With HSE06, we obtain for Gd12Ga6Al10Hf3O48 in R-3 a theoretical band gap of 5.2 eV.
With G0W0 with spin-orbit coupling, we obtain for monoclinic Ga6SnIO13F3 in No. 8 a theoretical band gap of 2.4 eV.
Calculations on monoclinic vanadium antimonate (VSbO4) in No. 15 with HSE06 yield a theoretical band gap of 3.2 eV.
Calculations on SrAlTaO5 in C2/c with r2SCAN yield a theoretical band gap of 4.4 eV.
Calculations on rhombohedral Ba3Sn2Te6 in No. 167 with HSE06 yield a theoretical band gap of 1.4 eV.
With G0W0 with spin-orbit coupling, we obtain for monoclinic La4Pd2ThTe8 in No. 3 a theoretical band gap of 1.5 eV.
Calculations on Si3N4 in P2/m with r2SCAN yield a theoretical band gap of 4.1 eV. Experimentally, Si3N4 (amorphous) has a band gap of 5.0 eV (298 K).
Calculations on trigonal Ti2W in No. 164 with r2SCAN yield a theoretical band gap of 0.0 eV.
Calculations on trigonal In18RuMoReO36 in No. 143 with HSE06 yield a theoretical band gap of 2.7 eV.
Calculations on Na2ThMoO6 in Cmc21 with DD-r2SCANH with spin-orbit coupling yield a theoretical band gap of 5.7 eV.
With HSE06, we obtain for SrMgSn2O6 in P42/nmc a theoretical band gap of 3.9 eV.
With HSE06, we obtain for orthorhombic zinc antimonite (ZnSb2O4) in No. 60 a theoretical band gap of 3.4 eV.
Calculations on trigonal Mn6Sc2O9 in No. 162 with HSE06 yield a theoretical band gap of 3.7 eV.
With r2SCAN+rVV10, we obtain for triclinic Ca3Pr4C2Br10 in No. 2 (remark: 4f levels left out) a theoretical band gap of 1.9 eV.
Calculations on Cu12Sb3AsS16 in Amm2 with r2SCAN+rVV10 yield a theoretical band gap of 0.0 eV.
With HSE06, we obtain for monoclinic Rb2Cu2TeS in No. 11 a theoretical band gap of 2.7 eV.
With r2SCAN+rVV10, we obtain for BaScN3 in Cmme a theoretical band gap of 0.3 eV.
With OFR2, we obtain for monoclinic CuZnTi4N3 in No. 8 a theoretical band gap of 0.0 eV.
With HSE06 with spin-orbit coupling, we obtain for Te4S5 in C2 a theoretical band gap of 1.3 eV.
Calculations on hexagonal Ba3Ir2O9 in No. 194 with r2SCAN yield a theoretical band gap of 0.8 eV.
Calculations on triclinic Cd15Be4GaS20 in No. 1 with r2SCANh yield a theoretical band gap of 0.9 eV.
Calculations on monoclinic ordered Ba0.75Sr0.25O2 in No. 12 with HSE06 yield a theoretical band gap of 4.0 eV.
Calculations on tetragonal Pr2Y3Pt3 in No. 114 with r2SCAN (remark: 4f levels left out) yield a theoretical band gap of 0.0 eV.
Calculations on Ga8SbBr8Cl7 in C2 with rev-vdW-DF2 yield a theoretical band gap of 0.9 eV.
Calculations on cubic barium aluminum tantalate (Ba2AlTaO6) in No. 225 with DD-r2SCANH with spin-orbit coupling yield a theoretical band gap of 6.0 eV.
Calculations on monoclinic NiPdF8 in No. 5 with HSE06 yield a theoretical band gap of 2.5 eV.
Calculations on orthorhombic Ga4As2O9 in No. 26 with r2SCAN yield a theoretical band gap of 3.6 eV.
With HSE06, we obtain for monoclinic HgCdSi2As4 in No. 7 a theoretical band gap of 1.1 eV.
With r2SCAN, we obtain for rhombohedral Co4Ge in No. 166 a theoretical band gap of 0.0 eV.
Calculations on monoclinic titanium(IV) oxide (TiO2) in No. 12 with r2SCANh yield a theoretical band gap of 3.4 eV. When TiO2 (anatase, I41/amd) is measured, the band gap is 3.21 eV (powder, UV-vis diffuse reflectance).
With HSE06, we obtain for orthorhombic ordered Sn0.5Ge0.5Te in No. 31 a theoretical band gap of 0.2 eV.
Calculations on trigonal CsBa2BiI2 in No. 164 with HSE06 yield a theoretical band gap of 1.6 eV.